PBE gives GaAl₂N₃ [P3m1] a volume of 11.2 Å³/atom.
PET-MAD-S 1.6 (machine-learned potential) gives zinc aluminate (ZnAl₂O₄) [I4/mmm] a volume of 10.4 Å³/atom. Measurements on ZnAl2O4 (Fd-3m) find a volume of 9.44 Å³/atom (diffraction).
PET-OMat-S (machine-learned potential) gives TiCrO₃ [R3c] a volume of 11.0 Å³/atom.
MACE-MPA-0 (machine-learned potential) predicts that Ba₂SnTiO₆ [Pmm2] has a volume of 14.0 Å³/atom.
LDA predicts that Sb [Fm-3m] has a volume of 26.4 Å³/atom. Measurements on it find a volume of 24.49 Å³/atom (diffraction).
PBEsol gives GaAlSb₂ [P3m1] (+2% biaxial strain parallel to (112̄0)) a volume of 29.8 Å³/atom.
LDA predicts that InGa2P3 [P3m1] has a volume of 21.5 Å³/atom.
PBEsol predicts that Sn4Ge3Pb3 [Imm2] has a volume of 33.6 Å³/atom.
optB88-vdW gives W₂MoReSe₈ [Pm] a volume of 21.8 Å³/atom.
PET-MAD-S 1.6 (machine-learned potential) gives WC-type niobium nitride (+1% biaxial strain parallel to (0001)) a volume of 11.1 Å³/atom. Experimentally, unstrained NbN (P-6m2) has a volume of 10.44 Å³/atom (diffraction).
PET-OMat-S (machine-learned potential) gives CuGeSTe [R3m] a volume of 20.0 Å³/atom.
PET-OMat-S+D3(BJ) (machine-learned potential) gives Cd₄PTe₂Br [Pmm2] a volume of 32.2 Å³/atom.
PET-MAD-S 1.6 (machine-learned potential) predicts that PbGe [P63mc] has a volume of 32.2 Å³/atom.
PBE predicts that cubic silver(I) oxide (under uniaxial strain of +0.8% in the [110] direction) has a volume of 18.6 Å³/atom. Measurements on unstrained Ag2O (Pn-3m) find a volume of 17.50 Å³/atom (diffraction).
r2SCAN+D3(BJ) predicts that Nb₂SeTe₃ [P3m1] has a volume of 26.0 Å³/atom.
SevenNet-0 (machine-learned potential) gives IrNiGeSi [P4mm] a volume of 13.8 Å³/atom.
r2SCAN predicts that Ge₄AlInN₂ [P6̄m2] has a volume of 17.6 Å³/atom.
PET-OMat-S (machine-learned potential) predicts that lithium iron nitride (Li₃FeN₂) [Ibam] (under uniaxial strain of -1.2% in the [010] direction) has a volume of 9.0 Å³/atom.
PBE predicts that BiSbSeTe2 [Imm2] has a volume of 31.8 Å³/atom.
PET-MAD-S 1.6 (machine-learned potential) gives AgCu₂Sn [Pm] (under uniaxial strain of -1.6% in the [010] direction) a volume of 15.7 Å³/atom.
PBE gives zinc blende cadmium sulphide [F4̄3m] (-1% biaxial strain parallel to (110)) a volume of 25.6 Å³/atom. In the lab, unstrained CdS (F-43m) shows a volume of 24.81 Å³/atom (diffraction).
PBEsol gives NaLiGa₂Se₄ [C222₁] a volume of 25.5 Å³/atom.
r2SCAN gives Sc₂Al₃BN₆ [Cm] a volume of 10.8 Å³/atom.
PBEsol gives LaScAl₂O₆ [R3] a volume of 10.4 Å³/atom.